DFT results

- La5GaSe4 [I4/m]: r²SCAN formation energy -1.97 eV/atom
- GaPtV (110) surface [I4mm, No. 107], 9.8 Å thick: HSEsol calculated band gap 0.00 eV
- AlCrIn2O6 [R3, No. 146]: HISS (remark: doubtful) calculated widest gap near the Fermi level 4.917 eV
- EuHCl [P4/nmm]: PBEsol lattice constant a 3.924 Å, lattice constant c 6.795 Å, density 5.981 g/cm³, mean distance to the nearest neighbour 2.580 Å, mean distance from Eu to its 4 nearest neighbours 2.395 Å [experiment: a = 4.07 Å (powder, Guinier X-ray diffraction)]
- GaSb [R-3m], (10-11) surface, 11.1 Å film: TASK density of states within about 0.2 eV of the Fermi level 0.353 states/eV per atom
- Ta2MoAlN2 [P4/nmm], neutral C interstitial, 48-atom cell, from the pure elements: r²SCAN (remark: doubtful) formation energy 1.35 eV
- SrPdNiGa5 [Imm2]: BEEF-vdW (remark: doubtful: it includes the strain energy of another functional's geometry) formation energy -0.44 eV/atom
- Al3GaIn2P6 [Pm, No. 6], Sn_In (site 2 of 2), sublattice concentration 1/4: rev-vdW-DF2 calculated widest gap near the Fermi level 0.965 eV, calculated gap between filled and empty levels 0.000 eV
- TlKO2 (11-20) surface [R-3m, No. 166], 5.2 Å thick: r²SCAN calculated band gap 1.85 eV
- V6Ta7 [R-3m, No. 166]: PET-MAD-S 1.6 (machine-learned potential) formation energy -0.05 eV/atom
- CuAs7PS7Br [P21/c, No. 14]: optB88-vdW (remark: doubtful: it includes the strain energy of another functional's geometry) formation energy -0.26 eV/atom
- AlV2N [R-3m, No. 166]: PBEsol elastic constant C13 116.5 GPa, elastic constant C33 359.1 GPa, elastic constant C44 15.33 GPa, Poisson's ratio (Hill average) 0.369
- BiInTi6 [Amm2, No. 38], In_Ti^× (site 4 of 4), 32-site supercell: HSE06 density of states within about 0.4 eV of the Fermi level 0.759 states/eV per atom
- In3AgAu2YCa2 (010) surface [Amm2, No. 38], 20.3 Å thick: HSE06 calculated band gap 0.00 eV
- Sc5RuAl4 [P4/mmm], (110) surface, 7.0 Å film: optPBE-vdW density of states within about 0.2 eV of the Fermi level 0.936 states/eV per atom
- Ni3TiCa2As4 [C222, No. 21]: PBEsol lattice constant a 5.774 Å, lattice constant b 5.788 Å, lattice constant c 9.988 Å